Crystal	Space group	Case	Functional	Remark	Formation energy [eV/atom]	experimental value
RuGe	Pm3̄m	-	r²SCAN	-	-0.22	-
15R-zinc sulfide	R3m	initial structure: R3m, variant 2	TPSS	doubtful: it includes the strain energy of another functional's geometry	-0.78	ZnS (F-43m): formation enthalpy = -206.1 kJ/mol
Sn2InNbO6	Amm2	-	AM05	doubtful: it includes the strain energy of another functional's geometry	-1.84	-
InGa5P2As4	Pm	-	PET-OMAD-S (machine-learned potential)	-	-0.30	-
tricopper silicide	P6̄m2	-	PBEsol+D3	doubtful: it includes the strain energy of another functional's geometry	0.01	Cu3Si (phase not stated): formation enthalpy = -13.6 kJ/mol
Pd₄GeSi	P6̄m2	-	PET-OMat-S (machine-learned potential)	-	-0.46	-
LaTiTaNbO₈	P2	-	MS2	doubtful: it includes the strain energy of another functional's geometry	-3.11	-
GeSiO₄	C2/m	-	PBE+D3(BJ)	doubtful: it includes the strain energy of another functional's geometry	-2.19	-
AlBNAs	R3m	-	LDA	-	-0.75	-
MoVN₂	P4/mmm	-	SevenNet-l3i5 (machine-learned potential)	-	-0.53	-
YRu4Al8	I4/mmm	-	RPBE	doubtful: it includes the strain energy of another functional's geometry	-0.54	-
In3Ag5O4	C2/m	-	PBE	-	-0.25	-
V3Si4As2	C222	-	LDA	doubtful: it includes the strain energy of another functional's geometry	-0.41	-
NiMo	P4/mmm	-	PET-OMat-S (machine-learned potential)	-	0.01	-
Lu₂InGaSe₆	P6̄m2	-	PBE	doubtful: it includes the strain energy of another functional's geometry	-1.00	-
W₂Sn₂Se₇Te	P3m1	-	PET-OMAD-S (machine-learned potential)	doubtful: it includes the strain energy of another functional's geometry	-0.20	-
TaHf₇Si₈	Pmmm	-	PBE	doubtful: it includes the strain energy of another functional's geometry	-0.43	-
PbCdSeTe	R3m	-	r²SCAN	-	-0.54	-
SnCO4	Cc	-	LDA	doubtful: it includes the strain energy of another functional's geometry	-1.48	-
Cs4V2S5	Cm	-	LDA	doubtful: it includes the strain energy of another functional's geometry	-0.94	-
GeSSe	P3m1	-	LAK	doubtful: it includes the strain energy of another functional's geometry	-0.10	-
Ag₃CuIn₂Sn₂	Pm	-	PET-OMat-S (machine-learned potential)	-	0.02	-
Li₂CdGe	P6̄m2	-	PBEsol	-	0.15	-
HfZr₃Se₈	P4̄3m	-	LDA	-	-1.15	-
AgCu2Sn	F-43m	-	PBE	-	0.12	-
ScIn₃O₆	Cm	-	PBEsol	-	-2.01	-
Cd₃S₂Te	P3m1	-	PBEsol	-	-0.50	-
EuCu5Sn	P63/mmc	-	PBE+U	-	-0.16	-
CdZnSn₂Sb₄	I4̄	-	LDA	doubtful: it includes the strain energy of another functional's geometry	0.08	-
AlB₅N₅P	Cm	-	PET-OMat-S+D3(BJ) (machine-learned potential)	-	-0.94	-
InGaPAs	R3m	-	AM05	-	-0.27	-
CsKCa₂P₂	Pmmm	-	PBEsol	-	-0.56	-